PBEsol gives AlNiZr in P6̄2m, No. 189 a unit-cell edge length a of 6.814 Å, a unit cell dimension c of 3.487 Å, a density ρ of 6.285 g/cm3, an average nearest-neighbor distance of 2.560 Å and a mean separation ⟨d⟩ between zirconium and its 11 closest neighbors of 2.854 Å. Measurements on it find a = 6.915 Å (X-ray diffraction).
PBE predicts that HfO₈Zr₃ in Pmm2, No. 25 has a unit-cell edge length a of 3.616 Å, a b of 7.229 Å and a unit cell dimension c of 5.271 Å.
PBEsol gives InGaAlSb3 in P3m1 a unit-cell edge length a of 4.439 Å and a unit cell dimension c of 10.85 Å.
PBEsol predicts that chalcopyrite AsGa₂P in I4̄2d, No. 122 has a unit-cell edge length a of 5.548 Å, a unit cell dimension c of 11.09 Å, a density ρ of 4.777 g/cm3, an average nearest-neighbor distance of 2.382 Å and a shortest interatomic distance of 2.362 Å.
PBEsol gives AsGa₂N in R3m, No. 160 a unit-cell edge length a of 3.575 Å and a unit cell dimension c of 18.07 Å.
PBE+D3(BJ) predicts that Bi2Te2S in R3m has a unit-cell edge length a of 4.265 Å, a unit cell dimension c of 29.07 Å, a density ρ of 7.669 g/cm3, an average nearest-neighbor distance of 2.971 Å and a mean interlayer distance of 9.692 Å. Experimentally, Bi2Te2S (tetradymite, R-3m) has a density of 7.237 g/cm³ (natural mineral).
PBEsol predicts that a Sn_Al center (site 1 of 4) in Al₄C₅HfZr in R3m, No. 160 (1 out of 12) has a unit-cell edge length a of 3.339 Å, a unit cell dimension c of 41.06 Å, a mean dopant-site bond length (CN = 4) of 2.133 Å and a relative change in volume per atom of 1.881 %.
PBE gives an In_Pb center (next to 10 Pb and 2 Sb) in Pb₄Sb in P1̄, No. 2 (1 out of 28) a unit-cell edge length a of 3.640 Å, a b of 6.298 Å, a unit cell dimension c of 7.389 Å and a relative change in volume per atom of 0.050 %.
PBE predicts that a Ta_Mo center (site 1 of 2) in Mo₂Nb₂W₃ in Fmm2, No. 42 (with 25% tantalum) has a unit-cell edge length a of 3.209 Å, a b of 4.541 Å, a unit cell dimension c of 32.08 Å, a mean dopant-site bond length (CN = 8) of 2.784 Å and a relative change in volume per atom of 0.909 %.
r2SCAN predicts that a Nb_Mo center (site 2 of 2) in Mo₃N₇W₄ in P6̄m2, No. 187 (with 11.1% niobium) has a unit-cell edge length a of 2.867 Å, a unit cell dimension c of 20.16 Å, a mean dopant-site bond length (CN = 6) of 2.216 Å and a relative change in volume per atom of 0.303 %.
PBE gives a (001) surface slab of NiSi (~11 Å thick) a unit-cell edge length a of 4.518 Å, a b of 4.518 Å, an average nearest-neighbor distance of 2.335 Å and a distance between the outermost atomic planes of 9.976 Å.
PBE gives TaTi3N4 in P-3m1 a unit-cell edge length a of 2.934 Å and a unit cell dimension c of 10.93 Å.
PBE gives a B_C center in CGeSi₂ in R3m, No. 160 (1 out of 7) a unit-cell edge length a of 3.451 Å, a unit cell dimension c of 18.13 Å, a mean dopant-site bond length (CN = 4) of 2.073 Å and a relative change in volume per atom of 1.986 %.
PBE gives Mg₂S₅Zn₃ in Cm, No. 8 a unit-cell edge length a of 6.785 Å, a b of 3.918 Å and a unit cell dimension c of 16.20 Å.
PBEsol predicts that a Se_Te center (next to 2 Pb and 4 Sn) in PbSnTe₂ in P4/mmm, No. 123 (1 out of 16) has a unit-cell edge length a of 4.493 Å, a unit cell dimension c of 6.351 Å, a mean dopant-site bond length (CN = 6) of 3.091 Å and a relative change in volume per atom of -0.859 %.
PBE gives O₆Pb₂TiZr in P4mm, No. 99 a unit-cell edge length a of 3.996 Å and a unit cell dimension c of 8.916 Å.
r2SCAN gives a P_S center (site 3 of 3) in 6H-SZn (with 5.56% phosphorus) a unit-cell edge length a of 3.801 Å, a unit cell dimension c of 18.77 Å, a mean dopant-site bond length (CN = 4) of 2.306 Å and a relative change in volume per atom of 0.060 %.
PBEsol predicts that As₂GaIn₃Sb₂ in Pm, No. 6 has a unit-cell edge length a of 6.220 Å, a b of 5.603 Å and a unit cell dimension c of 6.223 Å.
PBEsol predicts that C11b Si₂W has a unit-cell edge length a of 3.204 Å, a unit cell dimension c of 7.820 Å, a density ρ of 9.930 g/cm3, an average nearest-neighbor distance of 2.597 Å and a shortest interatomic distance of 2.590 Å. When it is measured, a = 3.211, c = 7.868 Å (C11) and the density is 9.9 g/cm³ (C11b).
PBE gives BaCaO₆Zr₂ in Imm2, No. 44 a unit-cell edge length a of 5.906 Å, a b of 8.220 Å, a unit cell dimension c of 5.850 Å, a density ρ of 5.330 g/cm3, an average nearest-neighbor distance of 2.186 Å and a shortest interatomic distance of 2.088 Å.
PBEsol predicts that Nb substituting for Hf in HfZr3C4 in Pm-3m (1 in 4) has a unit-cell edge length a of 4.643 Å, a mean dopant-site bond length (CN = 6) of 2.288 Å and a relative change in volume per atom of -0.748 %.
r2SCAN predicts that Co4HfZrSi4 in P4/mmm has a unit-cell edge length a of 3.709 Å and a unit cell dimension c of 9.569 Å.
PBE gives a sheet of TiSe2 a unit-cell edge length a of 3.538 Å and a distance between the outermost atomic planes of 3.099 Å.
PBE gives CdMgO₄Zn₂ in P3m1, No. 156 a unit-cell edge length a of 3.362 Å and a unit cell dimension c of 10.97 Å.
PBEsol predicts that Au₂BiIn in P6̄m2, No. 187 has a unit-cell edge length a of 4.404 Å, a unit cell dimension c of 5.611 Å, a density ρ of 12.64 g/cm3, an average nearest-neighbor distance of 2.823 Å and a shortest interatomic distance of 2.742 Å.
PBE+D3(BJ) predicts that W2MoS6 in Cm has a unit-cell edge length a of 12.17 Å, a b of 3.155 Å, a unit cell dimension c of 9.451 Å, a density ρ of 6.998 g/cm3, an average nearest-neighbor distance of 2.403 Å and an angle β between the conventional lattice vectors a and c of 120.9 °.
PBEsol predicts that Al₂NiRu in P4/mmm, No. 123 has a unit-cell edge length a of 2.971 Å and a unit cell dimension c of 5.676 Å.
PBE gives Ca₃Hg₂Sn₂Sr in P4̄m2, No. 115 a unit-cell edge length a of 5.535 Å and a unit cell dimension c of 7.733 Å.
rev-vdW-DF2 predicts that a Sb_Se center in MoSe₂Te₂W in P6̄m2, No. 187 (with 25% antimony) has a unit-cell edge length a of 3.423 Å, a unit cell dimension c of 13.70 Å, a mean dopant-site bond length (CN = 3) of 2.859 Å and a relative change in volume per atom of 1.396 %.
PBE predicts that an In_Sn center (site 2 of 2) in MgO₆Sn₂Zn in R3, No. 146 (1 out of 8) has a unit-cell edge length a of 5.356 Å, a unit cell dimension c of 14.29 Å, a mean dopant-site bond length (CN = 6) of 2.207 Å and a relative change in volume per atom of 0.150 %.
r2SCAN gives LuPtSn in P-62m a unit-cell edge length a of 7.406 Å, a unit cell dimension c of 3.952 Å, a density ρ of 12.97 g/cm3, an average nearest-neighbor distance of 2.843 Å and a mean separation ⟨d⟩ between tin and its 4 closest neighbors of 2.770 Å. As measured, LuPtSn (P-62m) has a = 7.382, c = 3.902 Å (Fe2P type).
PBEsol gives Al₂GaN₃ in P6₃mc, No. 186 a unit-cell edge length a of 3.135 Å and a unit cell dimension c of 15.18 Å.